{"compound": "SiBr2Cl", "space_group": "C2/m, No. 12", "system": "pressurized to 1.5 GPa", "method": "rVV10", "cell volume per atom [Å³ per atom]": 28.4}
{"compound": "BaCaMgTe3", "space_group": "Cmcm, No. 63", "system": "+1.5% biaxial strain parallel to (100)", "method": "DFT (PBEsol)", "cell volume per atom [Å³ per atom]": 33.8}
{"compound": "Mn2Pd3Cu", "space_group": "P4/mmm, No. 123", "method": "HSEsol", "remark": "doubtful: it relaxed to a cell whose proportions differ from the given one's by over 8%", "cell volume per atom [Å³ per atom]": 14.2}
{"compound": "IrAgCu3", "space_group": "Cm, No. 8", "system": "+2.4% biaxial strain parallel to (001)", "method": "HSE06 hybrid DFT", "cell volume per atom [Å³ per atom]": 14.0}
{"compound": "Ba2ZnAs2", "space_group": "Ibam, No. 72", "measured": "volume 30.14 Å³/atom (200 K, diffraction)", "method": "r2SCAN meta-GGA", "cell volume per atom [Å³ per atom]": 30.7}
{"compound": "VTlF3", "space_group": "Pm-3m, No. 221", "method": "SevenNet-0 (machine-learned potential)", "cell volume per atom [Å³ per atom]": 15.9}
{"compound": "MoRu2Cu", "space_group": "P4/mmm, No. 123", "method": "HISS", "cell volume per atom [Å³ per atom]": 13.4}
{"compound": "NiAg3", "space_group": "I4/mmm", "method": "EAM (force field)", "cell volume per atom [Å³ per atom]": 15.9}